Computed values

* triclinic InAlAs2 [P1], neutral As vacancy (VAs) (site 1 of 6), 24 atoms per supercell, pure elements as reference: SevenNet-l3i5 (machine-learned potential) defect formation enthalpy ΔHf 3.1 eV
* gamma-Si3N4 [Fd-3m]: PET-OMAD-S (machine-learned potential) atomic volume 8 A^3/atom; vs measured: Si3N4 (P63/m): volume 10.42 Å³/atom (diffraction)
* rock-salt InN [Fm-3m]: LDA (VWN) mean density of states in a window of roughly ±0.2 eV centred on EF 0.037 states/eV per atom
* R8 Si [R-3], (10-10) face, H-terminated 8.9 Å slab: HSE06 calculated direct gap Eg,dir 1.779 eV; vs measured: bulk Si (Fd-3m): smallest direct gap 3.48 eV
* cubic LuIn3 [Pm-3m], (111) face, thickness t = 10.4 Å: BLYP (remark: doubtful: it includes the strain energy of another functional's geometry) E_surf 0.2 J/m²
* In5As3Sb2 [Cm]: PET-MAD-S 1.6 (machine-learned potential) atomic volume 31 A^3/atom
* orthorhombic MoPt2 [Immm], (001) face, thickness t = 16.5 Å: PBEsol nearest-neighbor distance averaged over all atoms 2.696 Å, film thickness measured between the outermost atomic centers 14.96 Å, shortest nearest-neighbor distance 2.667 Å
* orthorhombic CuBiS2 [Pnma], (010) face, thickness t = 7.8 Å: PBEsol calculated direct gap Eg,dir 1.044 eV; vs measured: bulk CuBiS2 (Pnma): band gap 1.65 eV (approximate value)
* trigonal Zn6P3IBr2 [P31m]: PBEsol Hill shear modulus 13.99 GPa, Young's modulus (Voigt–Reuss–Hill average) 36.52 GPa, highest zone-center phonon frequency of the computed cell 392.4 cm^-1, ΔE_mix vs. P3m1 Zn2PI and P3m1 Zn2PBr -1.924 meV/atom, Poisson's ratio (Voigt–Reuss–Hill average) 0.305
* trigonal K3MgCd2F9 [P-3m1]: r2SCAN volumetric mass density 3.886 g/cm3, nearest-neighbor distance averaged over all atoms 2.249 Å, a-axis lattice constant 5.999 Å, unit cell dimension c 7.368 Å, mean separation ⟨d⟩ between magnesium and its 6 closest neighbors 1.971 Å, mean separation ⟨d⟩ between cadmium and its 6 closest neighbors 2.201 Å
* Au [Fm-3m]: LDA a-axis lattice constant 4.046 Å, volumetric mass density 19.75 g/cm3, nearest-neighbor distance averaged over all atoms 2.861 Å, shortest nearest-neighbor distance 2.861 Å; vs measured: a = 4.078 Å (fcc, 298 K), density 19.3 g/cm³ (native gold)
* monoclinic W2PN3 [Cm]: PET-OMat-S (machine-learned potential) transverse acoustic velocity vT in polycrystalline form 3.743 km s⁻¹, θD^el 554.2 K
* hexagonal Th2Ni17 [P6_3/mmc], neutral Ni-on-Th antisite (NiTh) (18-fold site), Th-rich limit, 38-atom supercell: r2SCAN defect formation enthalpy ΔHf 5.0 eV
* monoclinic Ge3SiO8 [C2]: HSE06@PBE calculated largest eigenvalue gap in the neighborhood of the Fermi level 5.763 eV, calculated highest occupied to lowest unoccupied eigenvalue gap 5.763 eV
* GaSbP6 [R3m], (11-20) surface, 10.9 Å film: r2SCAN calculated electronic band gap 0.0 eV
* As2Se3, free-standing 2D crystal: HSEsol calculated largest eigenvalue gap in the neighborhood of the Fermi level 1.208 eV, calculated highest occupied to lowest unoccupied eigenvalue gap 1.208 eV
* trigonal InGaN2 [P3m1], (11-20) face, thickness t = 6.7 Å: HSE06@PBE calculated electronic band gap 1.8 eV; vs measured: In0.5Ga0.5N (alloy, wurtzite, P63mc): band gap 1.75 eV (film, 295 K, optical absorption)
* monoclinic FePtSi2 [P2_1]: PET-OMat-S (machine-learned potential) atomic volume 13 A^3/atom
* NaCl-type BaTe, Sb-on-Te substitution (SbTe), 1 in every 16 substituted: r2SCAN (remark: doubtful) maximum local spin moment 0.467 Bohr magnetons
* orthorhombic ZrTi2VC4 [Pmmm], Mn-on-vanadium substitution (Mn_V), 1 in every 4 substituted: revTPSS (remark: doubtful: it includes the strain energy of another functional's geometry) substitutional energy 1.7 eV
* rhombohedral MgGeSi2O6 [R3], free-standing 2D crystal, 1L nanosheet: HSE06@PBE calculated electronic band gap 4.5 eV
* orthorhombic AgLiS [Cmcm], (100) face, thickness t = 6.8 Å: PBE+D3(BJ) calculated electronic band gap 2.1 eV
* HfZrSe4 [C2/m], sheet, 1 layer: r2SCAN+D3(BJ) electron affinity (EA) 5.1 eV
* monoclinic WTeS [C2/m], free-standing 2D crystal, 2-layer slab: HSE06 electron affinity (EA) 3.6 eV